CsSb2Se4 (P-1), neutral Sb vacancy (5-fold site), 28-atom cell, from the pure elements / GGA-PBEsol / formation energy E_f 2.05 eV
beta-GaS (P6₃/mmc), free-standing 2D crystal, 2 ML / PBE+D3(BJ) / E_vac − E_CBM 3.87 eV
6H-SiC (P63mc), P substituting for C (site 3 of 3), 1 in 24 / r²SCAN / lattice parameter a 3.103 Å / length of lattice vector c 15.25 Å / ⟨dNN⟩ (dopant site, 4-fold coordination) 2.162 Å / relative change in volume per atom 2.525 %
Ga2AlAs2Sb (Pmn21) / DFT-LDA (remark: doubtful: it includes the strain energy of another functional's geometry) / ΔHf -0.29 eV per atom
ordered PdGe₀.₅Si₀.₅(010) (Pmc2₁), film thickness 18.8 Å / optB86b-vdW / vacuum work function 4.51 eV
alpha-ZrNBr / r2SCAN+D3(BJ) / lattice parameter a 3.611 Å / cell length b 4.104 Å / length of lattice vector c 8.701 Å [lab value: a = 4.116, b = 3.581, c = 8.701 Å (on the paper's own axes)]
AgInBr₄ (P2₁/c) / r²SCAN / ΔHf -0.91 eV per atom
InGa₂Se₃, free-standing 2D crystal / PET-OMAD-S (machine-learned potential) / mixing energy relative to isostructural GaSe and InSe sheets 9.542 meV/atom
O3-NaRhO₂ / GGA-PBEsol / lattice parameter a 3.121 Å / length of lattice vector c 15.23 Å / D_calc 6.125 g/cm^3 / ⟨dNN⟩ 2.137 Å / closest atom–atom distance 2.059 Å [lab value: a = 3.097, c = 15.527 Å (diffraction)]
TiSiC2 (P3m1), (11-20) surface, 9.7 Å film / GGA-PBE / VBM depth below vacuum 4.24 eV
Ni (Fm-3m), (111) surface, 4.1 Å film / GGA-PBE / surface energy 1.89 J/m2 [lab value: Ni (Fm-3m): mean surface energy = 2.28 J/m² (solid-vapor surface)]
InTe (P6₃/mmc), free-standing 2D crystal, 2 ML / PBE+D3(BJ) / theoretical minimum direct energy gap 1.097 eV [lab value: InTe (P63/mmc): band gap = 1.8 eV (film, 2 layers, scanning tunnelling spectroscopy)]
YRu₃B₂ (P6/mmm), C dopant on a B site, 16.7% C-doped / r²SCAN / near-Fermi-level density of states (DOS, window half-width ≈ 0.4 eV) 0.588 states/eV per atom
Ni2GeSi (Pmc21), (010) surface, 11.5 Å film / GGA-PBEsol / vacuum work function 4.46 eV
GaAlO₃ (R32), neutral O vacancy defect (site 2 of 2), 40-site supercell, all Δμ = 0 relative to the elemental phases / SevenNet-l3i5 (machine-learned potential) / formation energy E_f 5.12 eV
ScGe₂SbSe₅, free-standing 2D crystal / GGA-PBE (remark: doubtful) / E_vac − E_CBM 4.05 eV